DFT results

When TiTaGe$_2$ (#47) is calculated with DFT-PBEsol, the density is 9.791 g cm⁻³, the mean nearest-neighbour (NN) spacing is 2.756 Å, the lattice constant a is 3.351 Å, the lattice parameter b is 3.372 Å, the cell parameter along the c axis is 5.614 Å and the average of the 12 shortest interatomic distances from the Ge site is 2.867 Å.
We ran DFT-PBEsol on Ag$_2$Au$_2$SnPbO$_4$ (#5) (ε$_{biax}$ = +1% in the (001) plane, all other strains zero) and found that its strain energy per atom is 1.364 meV/atom and its average in-plane normal stress (+ tensile, − compressive) is 1.276 GPa.
When ZnGaAlSO3 (P1) is calculated with SevenNet-0 (machine-learned potential), the heat of formation is -1.77 eV per atom.
We ran LAK on chalcopyrite ZnGeAs$_2$ (#122) ((001)-plane biaxial strain: +2.4%) and found that its calculated direct gap E$_g$,dir is 0.710 eV. Experimentally, unstrained ZnGeAs2 (I-42d) has a band gap of 1.15 eV.
When SbPO$_4$ (#63) is calculated with MACE-MPA-0 (machine-learned potential), the mean atomic volume is 15.0 Å³/atom.
We ran DFT-PBEsol on Li$_2$TaBiO$_6$ (#146) and found that its calculated direct gap E$_g$,dir is 1.838 eV.
We ran DFT-HSE06 on MgTiGa2 (P4/mmm) and found that its calculated energy band gap is 0.00 eV.
When Pt2ZnGa2 (P-3m1) is calculated with PET-OMat-S (machine-learned potential), the lowest zone-center optical phonon frequency (negative if imaginary) is 80.34 cm⁻¹.
We ran r2SCAN+D4 on Te$_2$O$_3$F$_2$ (#2) ((001)-plane biaxial strain: +1%) and found that its strain energy per atom is 0.623 meV/atom and its average in-plane normal stress (+ tensile, − compressive) is 0.672 GPa.
We ran LDA+U on Pb$_2$ZnO$_2$Cl$_2$ (#12) and found that its effective mass of electrons is 0.43 mₑ.
We ran GFN1-xTB (tight binding) on ordered Sn$_{0.125}$Ge$_{0.25}$Si$_{0.625}$ (#25) and found that its mean atomic volume is 23.7 Å³/atom.
We ran DFT (LDA) on MgYAlPb$_2$ (#156) and found that its lowest zone-center optical phonon frequency (negative if imaginary) is 61.01 cm⁻¹.
When Zr$_2$RuGe (#11) is calculated with DFT-r2SCAN, the density is 7.812 g cm⁻³, the mean nearest-neighbour (NN) spacing is 2.696 Å, the lattice constant a is 5.477 Å, the lattice parameter b is 4.087 Å, the cell parameter along the c axis is 7.220 Å and the cell angle beta (conventional cell) is 110.5 °.
When Sc$_2$In$_2$C (#166) is calculated with DFT-r2SCAN, the heat of formation is -0.58 eV per atom.
We ran rev-vdW-DF2 on 4H-SnS$_2$ (#186) (pressurized to 2 GPa) (remark: without LO-TO splitting) and found that its maximum zone-center phonon frequency (no LO-TO splitting) is 350 cm⁻¹. When SnS2 (P-3m1) at ambient pressure is measured, the highest zone-centre phonon is 339 cm⁻¹ (single crystal, room-temperature far-infrared reflectivity).
When Ti4CoP (I422) is calculated with PBEsol+DMFT, the largest lasting magnetic moment of any d shell in the paramagnetic regime is 0.185 μ_B, the largest unscreened (instantaneous) d-shell local moment is 1.650 μ_B and the quasiparticle mass renormalisation is 1.226.